Simulation summary

Sr4Ca4Co5Fe3O24 (No. 1) was studied in DFT-r2SCAN, where its volume equals 10.8 Å³ per atom.
Within DFT-r2SCAN, YPd4Cu6Au2 intermetallic (No. 71) is found to have a volume of 14.6 Å³ per atom.
Within DFT-r2SCAN, ScAsO3 (R-3) is found to have a volume of 15.3 Å³ per atom.
Ho2ErB6 (P6/mmm) was studied in r2SCAN+rVV10, where its volume equals 11.8 Å³ per atom.
Within DFT-r2SCAN, the hafnium tin carbide Hf4Sn2C3 (No. 164) is found to have a volume of 16.0 Å³ per atom.
boron trioxide (No. 60) was studied in DFT-r2SCAN, where its volume equals 7.5 Å³ per atom. Measurements on B2O3 (P3121) find a volume of 9.05 Å³/atom (diffraction).
Zr16Al4C13S7 (P3m1) was studied in DFT-r2SCAN, where its volume equals 14.7 Å³ per atom.
Within DFT-r2SCAN, calcium sulfite (No. 14) is found to have a volume of 13.6 Å³ per atom.
AcCoSi (P213) was studied in DFT-r2SCAN, where its volume equals 21.1 Å³ per atom.
the copper tin tantalum oxide Cu3SnTa3O11 (No. 167) was studied in r2SCAN+U, where its volume equals 11.8 Å³ per atom.
Within DFT-r2SCAN, yavapaiite-type BaZr(PO4)2 is found to have a volume of 15.0 Å³ per atom.
CuInTe2 (I-42d) was studied in r2SCAN+rVV10, where its volume equals 29.9 Å³ per atom. In experiments on it, the volume is 29.33 Å³/atom (diffraction).
lithium indium selenide (No. 227) was studied in DFT-r2SCAN, where its volume equals 21.6 Å³ per atom.
the copper aluminum oxide CuAl3O6 (No. 148) was studied in r2SCAN+U, where its volume equals 8.8 Å³ per atom.
Within DFT-HSE06, LaGaAs2 (Pnma) is found to have a volume of 24.9 Å³ per atom.
the indium molybdenum oxide In2Mo5O10 (No. 12) (ISPIN = 1) was studied in DFT-r2SCAN, where its volume equals 11.7 Å³ per atom.